Simulation summary

Within LDA, L10 IrV in P4/mmm, tetragonal is found to have a density of states within about 0.2 eV of the Fermi energy of 1.039 states/eV per atom and a ⟨vF⟩ of 4.717 10⁵ m/s.
AsCHfTi in P6_3mc, hexagonal was studied in r2SCAN-L, where its density of states within about 0.2 eV of the Fermi energy equals 0.593 states/eV per atom.
Within r2SCAN, O4Sr2Ta in I4/mmm, tetragonal (at 2 GPa) is found to have a density of states within about 0.2 eV of the Fermi energy of 0.352 states/eV per atom.
TaF4 in I4/mmm (-3% biaxial strain in the (001) plane) was studied in r2SCAN+rVV10+SOC, where its density of states within about 0.2 eV of the Fermi energy equals 0.453 states/eV per atom, its strain energy per atom equals 27.73 meV/atom and its average in-plane normal stress (+ tensile, − compressive) equals -12.74 GPa.
AgGa2SrZn in I-4m2, tetragonal was studied in rVV10, where its density of states within about 0.2 eV of the Fermi energy equals 0.478 states/eV per atom.
Within PBEsol, CaPPd in P6_3/mmc, hexagonal is found to have a density of states within about 0.2 eV of the Fermi energy of 0.603 states/eV per atom, a G_Hill of 35.02 GPa, a Hill Young's modulus EH of 92.81 GPa, a second-order elastic constant C11 of 181.3 GPa, a second-order elastic constant C12 of 117.1 GPa and a second-order elastic constant C13 of 45.93 GPa.
Within rev-vdW-DF2+SOC, CoInIrSc in F-43m, cubic is found to have a density of states within about 0.2 eV of the Fermi energy of 0.407 states/eV per atom.
Ti3Ir2NiAl3 in P-62m was studied in r2SCAN+SOC, where its density of states within about 0.2 eV of the Fermi energy equals 0.255 states/eV per atom.
AuBa2CuO4 in P4/mmm, tetragonal was studied in r2SCAN (remark: doubtful), where its density of states within about 0.2 eV of the Fermi energy equals 0.487 states/eV per atom.
Mg2YCu2 in I4/mmm (on the lattice of Mg2YPd2) was studied in r2SCAN, where its density of states within about 0.2 eV of the Fermi energy equals 0.552 states/eV per atom.
Ni3Rh in I4/mmm, tetragonal (on the lattice of CoNi3) was studied in PBEsol, where its density of states within about 0.2 eV of the Fermi energy equals 1.502 states/eV per atom, its ⟨vF⟩ equals 2.369 10⁵ m/s, its near-EF spin polarization equals -11.37 % and its largest local magnetic moment (spin contribution) equals 0.603 Bohr magnetons.
Within r2SCAN, CaGePdZn in R3m, rhombohedral is found to have a density of states within about 0.2 eV of the Fermi energy of 0.438 states/eV per atom, a ⟨vF⟩ of 5.896 10⁵ m/s, an intraband plasma frequency ωp (isotropic average) of 4.796 eV, an in-plane Drude plasma frequency of 5.168 eV, a Drude plasma energy ħω_p along the c axis of 3.947 eV and a ρ0λ averaged over transport directions of 14.60 10⁻¹⁶ Ω m².
Within MGGAC, fcc Ir in Fm-3m (-2.25% uniaxial strain along [111], other dimensions held) is found to have a density of states within about 0.2 eV of the Fermi energy of 0.864 states/eV per atom, a ⟨vF⟩ of 8.161 10⁵ m/s, an intraband plasma frequency ωp (isotropic average) of 10.80 eV, an in-plane Drude plasma frequency of 10.79 eV, a Drude plasma energy ħω_p along the c axis of 10.84 eV and a ρ0λ averaged over transport directions of 3.747 10⁻¹⁶ Ω m². Experimentally, Ir (Fm-3m) has a product of resistivity and mean free path of 3.8 10⁻¹⁶ Ω m² (film, 295 K, by Fuchs' model, Fuchs-Sondheimer fit of resistivity against thickness).
Within vdW-DF-cx, Ir3Mg in Imm2, orthorhombic (-2.25% biaxial strain in the (001) plane) is found to have a density of states within about 0.2 eV of the Fermi energy of 0.460 states/eV per atom, a ⟨vF⟩ of 5.668 10⁵ m/s, a strain energy per atom of 24.74 meV/atom and an average in-plane normal stress (+ tensile, − compressive) of -12.72 GPa.
Within r2SCAN, Nb3Ir5 in Amm2 is found to have a density of states within about 0.2 eV of the Fermi energy of 0.610 states/eV per atom.
C3HfNbTi in Imm2, orthorhombic was studied in HSE06, where its density of states within about 0.2 eV of the Fermi energy equals 0.211 states/eV per atom.